Calculated properties

Crystal	Space group	System	Theory	Remark	Result	observed
triclinic CoY$_6$Br$_{10}$ (010) surface	P$\bar{1}$, triclinic	film thickness 8.0 Å	DFT-r2SCAN	-	total magnetic moment per atom 0.1 μ_B/atom	-
Sr	Im-3m	(111) surface, 8.1 Å film	WC	-	specific surface energy 0.7 J m-2	-
rhombohedral RhTi$_2$C	R$\bar{3}$m, rhombohedral	N replacing C (N$_\text{C}$), 1-in-7 replacement	DFT-PBEsol	-	N(E) within ~0.4 eV of E$_F$ 0.659 states/eV per atom	-
Pb2CdS3	Imm2	(100) surface, 4.2 Å film	DFT-HSE06	-	computed lowest direct band-gap energy E$_{dir}$ 2.624 eV	-
tetragonal Cs$_2$TeCl$_4$I$_2$	I4/mmm, tetragonal	-	DFT-PBEsol	-	average volume per atom 36 Å³ per atom	-
Pd7BiAs2	Fmmm	neutral Pd vacancy (12-fold site), 30-atom cell, from the pure elements	DFT-r2SCAN	-	E$_f$ 0.8 eV	-
monoclinic In$_3$Sc$_4$YN$_8$	C2/m, monoclinic	C replacing N (C$_\text{N}$) (next to 2 In, 2 Sc and 2 Y), 1-in-16 replacement	SevenNet-0 (machine-learned potential)	-	substitution energy 2.4 eV	-
AsSe2	C2/m	sheet, 1 layer	HSE06+D3	-	valence band maximum below the vacuum level 5.3 eV	-
rhombohedral TiTe$_2$	R$\bar{3}$m, rhombohedral	two-dimensional structure, 2 ML	PBEsol+DMFT	-	largest persistent d-electron local moment in the paramagnet 0.115 Bohr magnetons; largest equal-time local magnetic moment of any d shell 1.535 Bohr magnetons; mass enhancement factor 1.164	-
AlH3	Cmcm	-	DFT-HSE06	-	computed width of the largest electronic gap close to E$_F$ 4.070 eV; computed gap between the highest occupied and lowest unoccupied levels 4.070 eV	AlH3 (R-3c): optical gap 3.72 eV (powder, UV-vis diffuse reflectance absorption edge)
CoV2S4	C2/m	-	DFT-PBEsol	-	E$_{form}$ -1.0 eV/atom	-
Cr7Se8	C2/m	neutral O interstitial, 30-atom cell	optB86b-vdW	-	N(E) within ~0.4 eV of E$_F$ 0.640 states/eV per atom; spin polarization near the Fermi level 0.60 %; cell spin magnetic moment 6.602 Bohr magnetons; maximum atom-resolved spin moment 3.194 Bohr magnetons	-
cubic GaFe$_4$Sc	F$\bar{4}$3m, cubic	Mn replacing Fe (Mn$_\text{Fe}$), 1-in-16 replacement	PBEsol+DMFT	-	largest persistent d-electron local moment in the paramagnet 2.731 Bohr magnetons; largest equal-time local magnetic moment of any d shell 3.128 Bohr magnetons	-
trigonal Cu$_5$Co$_6$Ru$_3$	P3m1, trigonal	Au replacing Ru (Au$_\text{Ru}$) (site 2 of 3), Au doping level: 16.7%	DFT-r2SCAN	-	N(E) within ~0.4 eV of E$_F$ 0.767 states/eV per atom; spin polarization near the Fermi level -24.04 %; maximum atom-resolved spin moment 1.939 Bohr magnetons	-
trigonal Nb$_2$CSSe	P3m1, trigonal	two-dimensional structure, 3 ML	HSE06+D3(BJ)	doubtful	electron work function 5.1 eV	-
mitrofanovite Pt$_3$Te$_4$	-	Y replacing Pt (Y$_\text{Pt}$) (next to 6 Te), 1-in-21 replacement	DFT-r2SCAN	-	N(E) within ~0.4 eV of E$_F$ 0.370 states/eV per atom	-
monoclinic Ta$_2$Ba$_2$O$_7$	C2/m, monoclinic	-	DFT-HSE06	-	computed width of the largest electronic gap close to E$_F$ 5.727 eV; computed gap between the highest occupied and lowest unoccupied levels 5.727 eV	-
alpha-Rb$_2$Te (010) surface	Pnma, orthorhombic	film thickness 8.2 Å	DFT-r2SCAN	-	computed energy gap 1.8 eV	bulk Rb2Te (phase not stated): band gap 3.3 eV
hexagonal NiLaSb (11$\bar{2}$0) surface	P6$_3$/mmc, hexagonal	film thickness 8.7 Å	r²SCAN+rVV10	-	CBM depth below vacuum 3.7 eV	-
rhombohedral Ag$_3$AsO$_4$	R3c, rhombohedral	-	mBJ	-	computed energy gap 1.4 eV	Ag3AsO4 (P-43n): band gap 1.6 eV (powder)
trigonal PdCs$_2$TeO$_6$ (11$\bar{2}$0) surface	P$\bar{3}$m1, trigonal	film thickness 9.6 Å	DFT-HSE06	-	specific surface energy 0.3 J m-2	-
orthorhombic AlGa$_3$As$_2$Sb$_2$	Amm2, orthorhombic	Ge replacing As (Ge$_\text{As}$) (next to 2 Al and 2 Ga), Ge doping level: 12.5%	DFT-r2SCAN	-	length of lattice vector a 4.179 angstrom; unit-cell edge length b 8.361 angstrom; lattice parameter c 11.83 angstrom; avg. dopant–NN distance (4 neighbors) 2.457 angstrom; change in average atomic volume 0.084 %	-
Zr2TiNi4Sb4	I-42m	neutral Ti-on-Zr antisite, 33-atom cell, from the pure elements	DFT (LDA)	doubtful: it includes the strain energy of another functional's geometry	E$_f$ 0.6 eV	-
UFeAs2	P4/nmm	(100) surface, 3.9 Å film	MACE-MPA-0 (machine-learned potential)	-	specific surface energy 1.0 J m-2	-